| Crystal | Symmetry | Method | Remark | Result | experimental value |
|---|---|---|---|---|---|
| Co6P4Zn | P-6m2, No. 187 | PET-OMat-S (machine-learned potential) | - | single-crystal elastic constant C44 74.99 GPa; Poisson's ratio (Voigt–Reuss–Hill average) 0.319; longitudinal sound velocity vl (polycrystalline) 6.545 km/s; aggregate shear-wave velocity VS 3.374 km/s; Debye temperature ΘD from the average sound velocity 501.7 K | - |
| HgS5TeZn5 | P3m1, No. 156 | Stillinger-Weber (force field) | - | single-crystal elastic constant C44 19.38 GPa; Poisson's ratio (Voigt–Reuss–Hill average) 0.425; longitudinal sound velocity vl (polycrystalline) 4.485 km/s; aggregate shear-wave velocity VS 1.615 km/s; Debye temperature ΘD from the average sound velocity 195.1 K | - |
| face-centered cubic Mg | - | r2SCAN+D4 | - | single-crystal elastic constant C44 29.86 GPa; Poisson's ratio (Voigt–Reuss–Hill average) 0.320; longitudinal sound velocity vl (polycrystalline) 5.833 km/s; aggregate shear-wave velocity VS 3.003 km/s; Debye temperature ΘD from the average sound velocity 354.5 K | Mg (P63/mmc): Poisson's ratio = 0.28 (polycrystal, 293 K), longitudinal speed of sound = 5.74 km/s, transverse speed of sound = 3163 m/s (293 K); Mg (hexagonal, P63/mmc): Debye temperature = 330 K |
| TaNiSi | F-43m | GGA-PBE | - | single-crystal elastic constant C44 74.28 GPa; Poisson's ratio (Voigt–Reuss–Hill average) 0.331; longitudinal sound velocity vl (polycrystalline) 5.373 km/s; aggregate shear-wave velocity VS 2.703 km/s; Debye temperature ΘD from the average sound velocity 364.5 K | - |
| O2PtS2Sr2 | I4/mmm, No. 139 | MACE-MPA-0 (machine-learned potential) | - | single-crystal elastic constant C44 16.57 GPa | - |
| Al2CoTi | R3m, No. 160 | EAM (force field) | doubtful: it relaxed to a cell whose proportions differ from the given one's by over 8% | single-crystal elastic constant C44 32.40 GPa; Poisson's ratio (Voigt–Reuss–Hill average) 0.316; longitudinal sound velocity vl (polycrystalline) 5.742 km/s; aggregate shear-wave velocity VS 2.978 km/s; Debye temperature ΘD from the average sound velocity 397.8 K | - |
| Hf3BC2 | I4/mmm | PET-OMAD-S (machine-learned potential) | - | single-crystal elastic constant C44 107.4 GPa | - |
| chalcopyrite CdSnAs2 | I-42d | r2SCAN+D3(BJ) | - | single-crystal elastic constant C44 35.29 GPa; Poisson's ratio (Voigt–Reuss–Hill average) 0.308; longitudinal sound velocity vl (polycrystalline) 4.045 km/s; aggregate shear-wave velocity VS 2.130 km/s; Debye temperature ΘD from the average sound velocity 233.7 K | transverse speed of sound = 2.06 km/s, Debye temperature = 234 K (from data near 4 K, thermal conductivity) |
| AgNaSe | I4/mmm, No. 139 | GGA-PBE | - | single-crystal elastic constant C44 -0.37 GPa | - |
| WSiC2 | P3m1 | PET-OMat-S (machine-learned potential) | - | single-crystal elastic constant C44 63.91 GPa; Poisson's ratio (Voigt–Reuss–Hill average) 0.336; longitudinal sound velocity vl (polycrystalline) 6.231 km/s; aggregate shear-wave velocity VS 3.100 km/s; Debye temperature ΘD from the average sound velocity 455.8 K | - |
| RbGaTe2 | P63/mmc | GGA-PBEsol | - | single-crystal elastic constant C44 12.41 GPa; Poisson's ratio (Voigt–Reuss–Hill average) 0.348; longitudinal sound velocity vl (polycrystalline) 2.926 km/s; aggregate shear-wave velocity VS 1.412 km/s; Debye temperature ΘD from the average sound velocity 149.5 K | - |
| h-O3W | P6/mmm, No. 191 | r²SCAN | - | single-crystal elastic constant C44 64.20 GPa; Poisson's ratio (Voigt–Reuss–Hill average) 0.242; longitudinal sound velocity vl (polycrystalline) 7.456 km/s; aggregate shear-wave velocity VS 4.352 km/s; Debye temperature ΘD from the average sound velocity 583.1 K | O3W (phase not stated): Debye temperature = 380 K (1 to 55 K, calorimetric, heat capacity) |
| Cd3Ga2O6 | R3m, No. 160 | SevenNet-0 (machine-learned potential) | - | single-crystal elastic constant C44 19.01 GPa | - |
| GeSi7 | P-4m2, No. 115 | PET-OMat-S (machine-learned potential) | - | single-crystal elastic constant C44 70.31 GPa; Poisson's ratio (Voigt–Reuss–Hill average) 0.215; empirically predicted hardness HV 8.877 GPa; longitudinal sound velocity vl (polycrystalline) 7.762 km/s; aggregate shear-wave velocity VS 4.674 km/s; Debye temperature ΘD from the average sound velocity 559.9 K | - |
| Al2Sb3Sc | P-6m2, No. 187 | MACE-MPA-0 (machine-learned potential) | - | single-crystal elastic constant C44 29.00 GPa | - |
| AlCoNi | P3m1, No. 156 | SevenNet-0 (machine-learned potential) | - | single-crystal elastic constant C44 75.90 GPa; Γ-point frequency of the computational cell's topmost phonon branch 389.9 1/cm; Poisson's ratio (Voigt–Reuss–Hill average) 0.340; longitudinal sound velocity vl (polycrystalline) 5.926 km/s; aggregate shear-wave velocity VS 2.915 km/s; Debye temperature ΘD from the average sound velocity 428.3 K | - |
| As2O6Pd | P-31m, No. 162 | PET-OMat-S (machine-learned potential) | - | single-crystal elastic constant C44 41.68 GPa; Poisson's ratio (Voigt–Reuss–Hill average) 0.298; longitudinal sound velocity vl (polycrystalline) 6.078 km/s; aggregate shear-wave velocity VS 3.260 km/s; Debye temperature ΘD from the average sound velocity 485.8 K | - |
| CuFeO6Zr2 | R3, No. 146 | rigid-ion Morse (force field) | - | single-crystal elastic constant C44 63.62 GPa; Poisson's ratio (Voigt–Reuss–Hill average) 0.290; longitudinal sound velocity vl (polycrystalline) 6.520 km/s; aggregate shear-wave velocity VS 3.547 km/s; Debye temperature ΘD from the average sound velocity 524.0 K | - |
| AlN2Ti | R3m, No. 160 | PET-MAD-S 1.6 (machine-learned potential) | - | single-crystal elastic constant C44 90.01 GPa; Poisson's ratio (Voigt–Reuss–Hill average) 0.276; longitudinal sound velocity vl (polycrystalline) 9.369 km/s; aggregate shear-wave velocity VS 5.215 km/s; Debye temperature ΘD from the average sound velocity 770.9 K | - |
| γ-BrCu | - | rSCAN | - | single-crystal elastic constant C44 16.62 GPa; Poisson's ratio (Voigt–Reuss–Hill average) 0.395; longitudinal sound velocity vl (polycrystalline) 3.502 km/s; aggregate shear-wave velocity VS 1.458 km/s; Debye temperature ΘD from the average sound velocity 173.2 K | C44 = 14.7 GPa, longitudinal speed of sound = 3.33 km/s (single crystal, low temperature, resonant Brillouin scattering), Debye temperature = 207 K (300 K) |
| Cu2HgSnSe4 | I-4 | SevenNet-l3i5 (machine-learned potential) | - | single-crystal elastic constant C44 22.39 GPa; Poisson's ratio (Voigt–Reuss–Hill average) 0.363; longitudinal sound velocity vl (polycrystalline) 3.467 km/s; aggregate shear-wave velocity VS 1.606 km/s; Debye temperature ΘD from the average sound velocity 183.0 K | - |
| Co3CuTaW | R3m, No. 160 | EAM (force field) | - | single-crystal elastic constant C44 69.18 GPa | - |
| Hg7S5Se2 | R3m, No. 160 | PET-OMat-S+D3(BJ) (machine-learned potential) | - | single-crystal elastic constant C44 13.20 GPa | - |
| AlGaNP | P3m1, No. 156 | PET-OMAD-S (machine-learned potential) | - | single-crystal elastic constant C44 44.06 GPa | - |